First-principles data

Pb4ZnF10 (Fmm2) | r²SCAN | volume 15.5 Å³/atom
NaYTe₂ (No. 166) | r2SCAN+rVV10 | volume 31.3 Å³/atom
NaYF₄ (sodium yttrium tetrafluoride) (No. 125) | r²SCAN | volume 13.1 Å³/atom
LaNiZn4 (P-6m2) | r²SCAN | volume 16.9 Å³/atom
Rh4Pt2P (P4/mmm) | r²SCAN | volume 14.3 Å³/atom
YNb₃N₆ (No. 5) | r²SCAN | volume 14.0 Å³/atom
SmAlO3 (Pnma) | r²SCAN | volume 10.4 Å³/atom; vs experiment: volume = 10.46 Å³/atom (diffraction)
Sc₃IrGa₃Si₂ (No. 189) | r²SCAN | volume 16.9 Å³/atom
HfZr₂Ga₅Bi₂ (No. 139) | r²SCAN | volume 20.1 Å³/atom
ThV2Si2 (I4/mmm) | r²SCAN | volume 17.9 Å³/atom
CdI (No. 12) | r2SCAN+D4 | volume 36.3 Å³/atom
BaAl₂Si₂ (No. 139) | PBEsol | volume 21.3 Å³/atom; vs experiment: BaAl2Si2 (Pnma): volume = 23.12 Å³/atom (10 K, diffraction)
BaCu₂S₂ (No. 84) | r²SCAN | volume 24.9 Å³/atom; vs experiment: BaCu2S2 (Pnma): volume = 19.67 Å³/atom (diffraction)
Tl₂Ag₂SiS₄ (No. 72) | r2SCAN+rVV10 | volume 23.1 Å³/atom
Pt₃Al (No. 225) | r²SCAN | volume 15.1 Å³/atom
LiLaTi2O6 (Cmcm) | r²SCAN | volume 11.4 Å³/atom